cubic HfNb3C4 (space group Pm-3m, No. 221)
functional: r2SCAN
volume: 12 A^3/atom

ScTaO4 (space group C2/c)
functional: r2SCAN
3d-projected electron count per Sc site in the occupied bands: 1.1
band center ε_3d − E_VBM of occupied Sc states: -2.77 eV
5d-projected electron count per Ta site in the occupied bands: 2.3
band center ε_5d − E_VBM of occupied Ta states: -3.66 eV
2p-projected electron count per O site in the occupied bands: 4.9
band center ε_2p − E_VBM of occupied O states: -2.33 eV

β-K2CO3 (space group C2/c)
functional: r2SCAN
volume: 16 A^3/atom
experimental value: K2CO3 (P21/c): volume 15.71 Å³/atom (diffraction)

orthorhombic SnTe2 (space group Pbca, No. 61)
functional: r²SCAN+rVV10
volume-normalised absorption cross-section of a small spherical particle in water over 400–700 nm: 9.3 μm²/μm³
volume-normalised absorption cross-section of a small spherical particle in water over 700–1350 nm: 4.1 μm²/μm³

tetragonal CmFeAsO (space group P4/nmm, No. 129)
functional: r2SCAN
Cm 6d orbital occupancy per atom: 1.5
centroid of the occupied Cm 6d PDOS (VBM set to zero): -4.59 eV
Cm 5f orbital occupancy per atom: 7.1
centroid of the occupied Cm 5f PDOS (VBM set to zero): -2.99 eV
3d-projected electron count per Fe site in the occupied bands: 6.7
band center ε_3d − E_VBM of occupied Fe states: -3.03 eV

tetragonal LaMnCoC2 (space group I-4m2, No. 119)
functional: r2SCAN
La 5d PDOS at EF (states/eV/La atom): 0.35
La 4f PDOS at EF (states/eV/La atom): 0.064
Mn 3d PDOS at EF (states/eV/Mn atom): 0.48
Co 3d PDOS at EF (states/eV/Co atom): 0.58
C 2p PDOS at EF (states/eV/C atom): 0.13

La3Ag2Au (space group P4/mmm)
functional: r2SCAN
calculated band gap including spin-orbit coupling: 0.00 eV

tetragonal ordered In2.5Ga0.5F4 (space group I-4, No. 82)
functional: r2SCAN
5s-projected electron count per In site in the occupied bands: 1.6
band center ε_5s − E_VBM of occupied In states: -1.83 eV
5p-projected electron count per In site in the occupied bands: 0.7
band center ε_5p − E_VBM of occupied In states: -3.04 eV
4s-projected electron count per Ga site in the occupied bands: 0.4
band center ε_4s − E_VBM of occupied Ga states: -7.90 eV